DFT results

| crystal | space group | case | observed | theory | remark | result |
|---|---|---|---|---|---|---|
| Ti$_3$RhZn$_2$(110) surface | P4mm, no. 99 | thickness t = 8.8 Å | - | r²SCAN | - | mean nearest-neighbour distance 2.594 Å; distance between the top and bottom atomic planes of the slab 7.256 Å; separation of the closest pair of atoms 2.477 Å |
| Sr$_2$Fe$_3$O$_3$Se$_2$ | Pbam, no. 55 | $\mathrm{Sb_{Se}}$ defect, 1 out of 8 | - | r²SCAN | - | unit-cell edge length a 7.578 Å; lattice constant b 10.47 Å; cell parameter along the c axis 4.052 Å; mean dopant–neighbour distance over the 4 closest atoms 2.720 Å; relative change in volume per atom 1.776 % |
| TiMo4 | R-3m | (0001) surface, 4.5 Å film | - | HSE | - | calculated bandgap energy 0.00 eV |
| 1T-PtS$_2$ | - | $\mathrm{B_{Pt}}$ defect, 1 out of 9 | undoped PtS2 (P-3m1): band gap = 0.7 eV (powder, quoted from Hulliger) | rev-vdW-DF2 | - | calculated largest gap near E$_F$ 0.331 eV; calculated highest occupied to lowest unoccupied eigenvalue gap 0.000 eV |
| SnTe$_5$(100) surface | P2/m, no. 10 | thickness t = 11.0 Å | - | LDA | doubtful: it includes the strain energy of another functional's geometry | surface energy σ 0.44 J m-2 |
| RhCu$_5$ | - | thin (010)-oriented layer, thickness ≈ 7 Å, Ni substituted for the outermost Cu | - | HSE | - | calculated bandgap energy 0.00 eV |
| CaTaGe | P4/nmm, no. 129 | - | - | GGA-PBEsol | - | calculated bandgap energy 0.00 eV |
| SrMn$_2$Sb$_2$ | P-3m1, no. 164 | $\mathrm{S_{Sb}}$ defect, 1 out of 12 | - | r2SCAN+rVV10 | doubtful: it includes the strain energy of another functional's geometry | substitution energy -0.78 eV |
| W$_2$IrRh(110) surface | P4/mmm, no. 123 | thickness t = 3.9 Å | - | GGA-PBEsol | - | electron work function 4.64 eV |
| Ga$_4$S$_4$TeSe | Imm2, no. 44 | - | - | HSE | - | ΔH$_{mix}$ relative to Ga$_2$S$_2$Te (I41md) and Ga$_2$S$_2$Se (I41md) 1.633 meV atom⁻¹ |
| TiIrCoSi | F-43m | (110) surface, 10.4 Å film | - | LDA | not the ground state | electron work function 4.70 eV |
| MgCu$_2$Zn$_4$ | R-3m, no. 166 | - | - | HSE | - | DOS near E$_F$ (about ±0.2 eV) 0.161 states/eV per atom |